Q: What does EAM (force field) give for TiCo2Al2 [I4/mmm] (-1% biaxial strain in the (001) plane)?
A: The volume is 14.4 Å3/atom.

Task: estimate the PBE+U result for NiCo$_2$K$_3$F$_9$ [#166].
Answer: volume 15.1 Å3/atom

Task: estimate the DFT-PBE result for ordered Ga$_{0.5}$Al$_{0.5}$N [#8] (Cm ordering, 50% unlike pairs).
Answer: volume 11.2 Å3/atom

Task: estimate the PET-OMat-S (machine-learned potential) result for Sb$_2$Al$_2$P$_3$As [#38].
Answer: volume 25.4 Å3/atom

Task: estimate the DFT-PBE result for Pb2TiSnO6 [Pmm2] (+1.5% biaxial strain in the (100) plane).
Answer: volume 14.1 Å3/atom

Q: What does MACE-MPA-0 (machine-learned potential) give for Ta$_2$ScLuO$_8$ [#3]?
A: The volume is 12.3 Å3/atom.

Q: What does DFT-PBEsol give for RbCeOSe [Pmm2] (+3.6% biaxial strain in the (001) plane)?
A: The volume is 31.1 Å3/atom.

In the lab, unstrained GaPO4 (P3121) shows a volume of 12.60 Å³/atom (173 K, diffraction).
Task: estimate the DFT-PBE result for α-GaPO$_4$ (-0.75% biaxial strain parallel to (0001)).
Answer: volume 13.4 Å3/atom

Experiment gives unstrained CaCu3Ti4O12 (Im-3) a volume of 10.15 Å³/atom (diffraction).
Q: What does SevenNet-0 (machine-learned potential) give for CaCu3Ti4O12 [Im-3] (+1.5% biaxial strain in the (001) plane)?
A: The volume is 10.6 Å3/atom.

Q: What does PBE+D3(BJ) give for PtZrSe$_4$ [#164]?
A: The volume is 22.2 Å3/atom.

Q: What does DFT-PBE give for Zr$_2$CeCaO$_7$ [#74] (+1.5% biaxial strain parallel to (100))?
A: The volume is 14.0 Å3/atom.

Q: What does GFN1-xTB (tight binding) give for Pb$_5$SSe$_2$Te$_2$ [#160] (+1.2% biaxial strain parallel to (0001))?
A: The volume is 27.1 Å3/atom.

Q: What does DFT-r2SCAN give for ordered Hf$_{0.5}$Ti$_{0.5}$O$_2$ [#47]?
A: The volume is 11.5 Å3/atom.

Task: estimate the PET-OMAD-S (machine-learned potential) result for Au$_4$NCl [#119] (external pressure of 8 GPa).
Answer: volume 16.6 Å3/atom

Task: estimate the GFN1-xTB (tight binding) result for ordered Ga$_{0.5}$Al$_{0.5}$P [#160].
Answer: volume 23.0 Å3/atom

Q: What does DFT (LDA) give for AlBN$_2$ [#189] (external pressure of 2 GPa)?
A: The volume is 10.1 Å3/atom.

Task: estimate the DFT-PBE result for Zr$_3$N$_4$ [#220].
Answer: volume 16.1 Å3/atom

Q: What does SevenNet-0 (machine-learned potential) give for Zn2SSe [P3m1] (-1% uniaxial strain along [11-20])?
A: The volume is 21.8 Å3/atom.

Q: What does r2SCAN+D3(BJ) give for ScBiSTe$_2$ [#160]?
A: The volume is 29.1 Å3/atom.

Q: What does MACE-MPA-0 (machine-learned potential) give for GaMnCu$_2$Se$_4$ [#82] (uniaxially strained by +0.5% along [001])?
A: The volume is 22.8 Å3/atom.

Q: What does PET-OMat-S (machine-learned potential) give for GaInPAs [#160]?
A: The volume is 25.2 Å3/atom.

When Bi2Se3 (R-3m) is measured, the volume is 28.38 Å³/atom (diffraction).
Task: estimate the PBE+D3(BJ) result for α-Bi$_2$Se$_3$.
Answer: volume 28.2 Å3/atom

As measured, SrGe2 (P-3m1) has a volume of 25.11 Å³/atom (diffraction).
Q: What does DFT-PBE give for EuGe2-type SrGe$_2$?
A: The volume is 26.1 Å3/atom.

Q: What does DFT (LDA) give for TiZr$_2$HfSi$_4$ [#25] (external pressure of 4 GPa)?
A: The volume is 16.0 Å3/atom.